With SevenNet-l3i5 (machine-learned potential), we obtain for In₅Al₂As₄P₃ (R3m) a V/N of 26.4 Å^3/atom.

Experiment gives unstrained CuInS2 (I-42d) a volume of 21.22 Å³/atom (diffraction). Calculations on CuAu-ordered CuInS2 (P-4m2) (+0.5% biaxial strain in the (001) plane) with LDA yield a V/N of 20.5 Å^3/atom.

Calculations on gallium aluminum phosphide (GaAl₂P₃) (I4̄m2) (1 GPa) with GFN1-xTB (tight binding) yield a V/N of 21.4 Å^3/atom.

With r²SCAN+rVV10, we obtain for Rb2AuF5 (P4/mmm) a V/N of 19.7 Å^3/atom.

With AM05, we obtain for intermetallic AgCoZnGa (F4̄3m) a V/N of 13.4 Å^3/atom.

Calculations on cesium copper chloride (CsCuCl₂) (R3̄m) with MACE-MPA-0 (machine-learned potential) yield a V/N of 45.4 Å^3/atom.

Calculations on manganese chromium telluride (MnCr₂Te₄) (P1̄) with GGA-PBEsol yield a V/N of 22.8 Å^3/atom.

Calculations on ZrNb3C4 (I4/mmm) with GAM yield a V/N of 11.4 Å^3/atom.

Calculations on InAlP2 (P-4m2) (at 2 GPa) with MS0 yield a V/N of 22.5 Å^3/atom.

Calculations on InGeTe₂ (R3̄m) with vdW-DF yield a V/N of 32.2 Å^3/atom.

Experiment gives unstrained Nb4N5 (I4/m) a volume of 11.28 Å³/atom (diffraction). With GGA-PBEsol, we obtain for niobium nitride (Nb₄N₅) (I4/m) (+0.75% strain applied along the [100] axis) a V/N of 11.1 Å^3/atom.

Calculations on CrRh3 (Pm-3m) with r²SCAN yield a V/N of 13.6 Å^3/atom.

With GGA-PBEsol, we obtain for intermetallic NbVMo₂ (Fm3̄m) a V/N of 15.2 Å^3/atom.

Calculations on intermetallic Ti₂CuPd₅ (I4/mmm) ((001) plane strained biaxially by -2.4%) with GGA-PBEsol yield a V/N of 13.9 Å^3/atom.

Calculations on SnIn₂S₂Te₂ (R3m) with vdW-DF3-opt2 yield a V/N of 26.8 Å^3/atom.

With GGA-PBEsol, we obtain for ordered Ta₁.₅Nb₂.₅Pt (Amm2) a V/N of 17.0 Å^3/atom.